First-principles data

Fe2NaS4Tl (C2, No. 5) / DFT (PBEsol) / E_f -0.6 eV atom⁻¹
Al4As4BN (R3m, No. 160) / r2SCAN+SOC / E_f -0.4 eV atom⁻¹
BeCdSb4Sn2 (I-4, No. 82) / DFT (r2SCAN) / E_f 0.0 eV atom⁻¹
In3S6Sb2Y (Cm, No. 8) / DFT (PBEsol) / E_f -0.7 eV atom⁻¹
Ni5Pt (P-6m2, No. 187) / DFT-LDA / E_f 0.1 eV atom⁻¹
BMg3N3 (P4/mmm, No. 123) / rMS-RPBEl / E_f -0.7 eV atom⁻¹
Pd5Hf (Cmmm) / SevenNet-l3i5 (machine-learned potential) / E_f -0.6 eV atom⁻¹
Br3Cl3Na2Th (P31m, No. 157) / r2SCAN+D3(BJ)-ATM / E_f -2.2 eV atom⁻¹
MgRhCuGa (F-43m) / DFT-LDA / E_f -0.4 eV atom⁻¹
AsGa3InP3 (P3m1, No. 156) / hybrid DFT (HSE06) / E_f -0.4 eV atom⁻¹
BaSe3 (Aea2, No. 41) / DFT (r2SCAN) / E_f -1.2 eV atom⁻¹
BeS2Zn (Pmn21, No. 31) / DFT-LDA / E_f -1.0 eV atom⁻¹
Bi2O8SbV (I-4, No. 82) / DFT (r2SCAN) / E_f -1.7 eV atom⁻¹
marcasite-type RuSb2 (Pnnm, No. 58) / DFT (PBEsol) / E_f -0.3 eV atom⁻¹ [lab value: formation enthalpy = -50.39 kJ/mol (powder, high-temperature direct synthesis calorimetry)]
Al3PtRu2 (Cmmm, No. 65) / DFT (PBEsol) / E_f -0.9 eV atom⁻¹
Ca3Lu2Ni6Y (Cmmm, No. 65) / BEEF-vdW (remark: doubtful: it includes the strain energy of another functional's geometry) / E_f -0.3 eV atom⁻¹